DFT results

Crystal  Space group  Case  experiment  Method  Result
orthorhombic CdCa₄Li₁₀Si₅S₂₀  I222  -  -  r2SCAN+rVV10  energy relative to the most stable decomposition products 28 meV/atom
trigonal Sb₄Te₃Se₆ (011̄3) surface  P3̄m1  -  -  r2SCAN+rVV10  surface energy per unit area 0.23 J m⁻²
monoclinic PbRb₂S₃  C2/m  -  -  HSE06 with spin-orbit coupling  calculated band gap 2.31 eV
triclinic TaIrSn₁₄Ti₄O₄₀  P1̄  -  -  r2SCANh  calculated band gap 1.90 eV
rhombohedral PuLuO₄  R3̄m  -  -  r2SCAN, at 300 K with vibrations  vibrationally corrected r²SCAN volume at 300 K 12.39 Å3/atom
rhombohedral NiBi₂GeO₆  R3  -  -  DFT-r2SCAN  largest atom-resolved magnetic moment 1.64 μ_B; magnetization 0.00 T; min(E_non-FM) − EFM -10 meV per magnetic atom
V2Mo3O12  P21/c  -  -  r2SCAN+rVV10  modulus of rigidity 29 GPa; E 59 GPa
trigonal Ni₂MgSi₂  P3̄m1  -  -  DFT-HSE06  crystallographic density Dx 4.99 g cm⁻³; energy relative to the most stable decomposition products 37 meV/atom
MgZnSi2N4  Pc  start: r²SCAN  -  GW (G0W0@r2SCAN)  calculated band gap 5.50 eV
cubic Sc₄Si₃  I4̄3d  -  -  DFT-r2SCAN  mean atomic volume 19.6 Å3/atom
tetragonal Pt₂Ho₃ (221) surface  P4/mbm  -  -  DFT-r2SCAN  surface energy per unit area 1.22 J m⁻²
monoclinic ordered Na₀.₅Li₀.₅CaLuSiO₄F₂  P2₁  -  -  DFT-HSE06  calculated minimum vertical gap between the valence and conduction bands 6.78 eV
rhombohedral Be₃B₂O₃N₂  R3m  -  -  DFT-r2SCAN  crystallographic density Dx 3.22 g cm⁻³; E_coh 6.42 eV atom⁻¹
orthorhombic TiSi  Pnma  -  TiSi (orthorhombic, Pnma): density 4.32 g/cm³ (theoretical density)  DFT-r2SCAN  crystallographic density Dx 4.28 g cm⁻³; energy relative to the most stable decomposition products 6 meV/atom; E_coh 5.47 eV atom⁻¹; N(EF) 0.31 per eV per atom
triclinic Pd₇TiI (001) surface  P1̄  -  -  r2SCAN+rVV10  surface energy per unit area 0.24 J m⁻²
majindeite (Mo₃Mg₂O₈)  -  -  -  r2SCANh  ΔHf -2.42 eV atom⁻¹
rhombohedral ZnRu₁₅MnGe₁₅ (112̄0) surface  R3  -  -  DFT-r2SCAN  surface energy per unit area 1.76 J m⁻²
orthorhombic SnSrO₃  Pnma  H at an interstitial site  -  derived from HSE06, and from a hydrogen-like model (on r2SCAN's band mass), and from the study of a defect (r2SCAN, against HSE06's band edges)  H⁺ formation energy at the hydrogen donor level 1.98 eV
Sc2CI2  P-3m1  -  -  r2SCAN+rVV10  crystallographic density Dx 5.11 g cm⁻³; energy relative to the most stable decomposition products 24 meV/atom; E_coh 4.91 eV atom⁻¹
monoclinic ReNb₁₁B₁₂  Pm  -  -  DFT-r2SCAN  total magnetic moment per atom 0.00 μB/atom
cubic W₇Na₁₆TeO₃₂  P4̄3m  neutral missing O atom, O-rich  -  DFT-r2SCAN  defect formation energy 1.49 eV
cubic Cu₂S  I4₁32  -  Cu2S (P43212): volume 15.02 Å³/atom (diffraction)  DFT-r2SCAN  mean atomic volume 14.0 Å3/atom
cubic AlTlNaKF₆  F4̄3m  -  -  DFT-r2SCAN  total magnetic moment per atom 0.00 μB/atom
cubic Cu₆NaO₈  Fm3̄m  -  -  DFT-r2SCAN  largest atom-resolved magnetic moment 0.32 μ_B; magnetization 0.19 T; abs(P(EF)) 68 %; min(E_non-FM) − EFM 5.3 meV per magnetic atom
triclinic Sn₁₂Al₂₃AgTe₁₂  P1  -  -  HSEsol  mean atomic volume 29.2 Å3/atom
Nb2VO3  P4/mmm  (100) surface  -  RPBE  nitrogen adsorption energy calculated with the RPBE functional -1.53 eV
orthorhombic Li₂SiO₃  Cmc2₁  -  -  DFT-HSE06  calculated band gap 7.17 eV
hexagonal NiFe₃Zr₂ (112̄0) surface  P6₃/mmc  -  -  DFT-r2SCAN  surface energy per unit area 2.26 J m⁻²
Hf3CN2  Immm  -  -  DFT-r2SCAN  modulus of rigidity 191 GPa; E 463 GPa
Mg26O25  Pmmm  -  -  DFT-PBEsol  incompressibility 62 GPa
monoclinic Lu₂GeO₅  C2/c  -  -  DFT-r2SCAN  incompressibility 88 GPa
orthorhombic BiLaO₂Te  Cmcm  -  -  r2SCAN+rVV10  total magnetic moment per atom 0.00 μB/atom